Simulation summary

Mg₄Cl₃FAt₄ [#121] by BEEF-vdW => atomic volume 30.3 A^3/atom
YAgS2 [P212121] by r²SCAN+D3(BJ)-ATM+SOC => atomic volume 21.9 A^3/atom
Sc2ZrN [Immm] by r²SCAN+SOC => atomic volume 18.4 A^3/atom
Heusler MnFe₂Si, uniaxial [001] strain of -0.75% by r²SCAN => atomic volume 10.7 A^3/atom; vs measured: unstrained MnFe2Si (Fm-3m): volume = 10.92 Å³/atom (diffraction)
RbBrF [#139] by HISS => atomic volume 27.0 A^3/atom
YRhAl₅ [#123] by MACE-MPA-0 (machine-learned potential) => atomic volume 18.1 A^3/atom
ScTiP₂ [#166], pressure: 20 GPa by BEEF-vdW => atomic volume 14.8 A^3/atom
GeSi4 [I-4m2], at 0.5 GPa by PET-OMAD-S (machine-learned potential) => atomic volume 20.4 A^3/atom
RuAl [#123] by PBEsol => atomic volume 13.2 A^3/atom; vs measured: RuAl (Pm-3m): volume = 13.39 Å³/atom (diffraction)
AgGaP2S6 [C2] by LDA => atomic volume 19.3 A^3/atom
BaLaAgS3 [Cmcm], -3% uniaxial strain along [001] by PBEsol => atomic volume 24.8 A^3/atom
HfW₂C₂ [#12] by PBEsol => atomic volume 12.2 A^3/atom
SrMgZnGa2 [I-4m2], at 4 GPa by WC => atomic volume 20.2 A^3/atom
Cd₃HgSTe₃ [#156], uniaxial [112̄0] strain of -0.5% by PET-MAD-S 1.6 (machine-learned potential) => atomic volume 32.6 A^3/atom
HfGaSe [#129] by r²SCAN => atomic volume 18.9 A^3/atom
ZrAuAl [#187] by PET-OMAD-S (machine-learned potential) => atomic volume 18.2 A^3/atom
BiSbSe2Te [P21/m], at 3 GPa by PBEsol+D3(BJ) => atomic volume 26.4 A^3/atom
Ba₂CdH₆ [#164] by PBEsol => atomic volume 13.9 A^3/atom
MoPtS2Se2 [P-6m2] by r²SCAN+D3(BJ) => atomic volume 19.9 A^3/atom
zinc-blende MgSe [F-43m], +1.5% biaxial strain in the (001) plane by r²SCAN+D3(BJ) => atomic volume 26.1 A^3/atom
BiSbOS₂ [#129], (001) biaxial strain, ε = -1.5% by LDA => atomic volume 19.7 A^3/atom
MnAu₂ [#139] by r²SCAN => atomic volume 16.7 A^3/atom
InAlP2 [I-42d] by B1WC => atomic volume 22.4 A^3/atom
Sr₃CaSe₈ [#3] by HSE06 => atomic volume 28.6 A^3/atom
MgZn₇O₈ [#156], (0001) biaxial strain, ε = -3% by r²SCAN => atomic volume 11.4 A^3/atom
ZrNb₃ [#225] by PBEsol => atomic volume 18.4 A^3/atom
CdHgSe₂ [#8] by HISS => atomic volume 28.7 A^3/atom
Cu₂Te₂S [#12] by HSE06 => atomic volume 22.9 A^3/atom
Ni₅Cu [#123] by r²SCAN => atomic volume 10.7 A^3/atom
ZrSiC₂ [#156], pressure: 2.5 GPa by PET-OMat-S+D3(BJ) (machine-learned potential) => atomic volume 13.0 A^3/atom
TiGaSi [#63], uniaxial [010] strain of +0.8% by HSE06 => atomic volume 14.9 A^3/atom
InAlPSb [#25], (001) biaxial strain, ε = -3% by LDA => atomic volume 25.7 A^3/atom